Simulation summary

As measured, Sr3SiO (Pnma) has a volume of 25.54 Å³/atom (diffraction).
Task: estimate the SevenNet-0 (machine-learned potential) result for Sr3SiO (Pnma).
Answer: volume 26.2 Å³ per atom